monoclinic ordered Mg3Pd4Sb0.5As0.5 in P2/m, monoclinic, +1% biaxial strain in the (001) plane by OFR2 → calculated band gap 0.00 eV
NiAg2Cu2Ir2 in P1, P1 order with 46% unlike pairs by r²SCAN+rVV10 → calculated band gap 0.00 eV
orthorhombic NiGaF5 in Immm, orthorhombic by HSE06 hybrid DFT → calculated band gap 5.49 eV
monoclinic PS2 in C2/m, monoclinic, on the lattice of AsS2 by MGGAC → calculated band gap 1.26 eV
monoclinic ordered GaSb0.25As0.75 in Cm, monoclinic by GGA-PBEsol → calculated band gap 0.00 eV [lab value: GaSb0.25As0.75 (alloy, F-43m): band gap = 1.08 eV (film, 300 K, photoemission)]
cubic Sr2UZnO6 in Fm-3m, cubic by EV93 → calculated band gap 1.66 eV
hexagonal Hf6NiGa2 in P-62m, hexagonal by MS2 → calculated band gap 0.00 eV
tetragonal CaMoSe4 in I4_1/a, tetragonal by HSE06 hybrid DFT → calculated band gap 0.73 eV
cubic Li2PbSn in F-43m, cubic by GGA-PBEsol → calculated band gap 0.00 eV
A-type Lu2O3 in P-3m1 by DD-RSH-CAM → calculated band gap 6.74 eV [lab value: Lu2O3 (Ia-3): band gap = 5.79 eV (optical spectra)]
TiCo in Pm-3m, -3.6% uniaxial strain along [111] by PBEsol+SOC → calculated band gap 0.00 eV [lab value: unstrained TiCo (Pm-3m): band gap = 0 eV (a metal, no gap)]
Sr2BiSbO6 in R-3, on the lattice of Ca2BiSbO6 by B3PW91 → calculated band gap 3.86 eV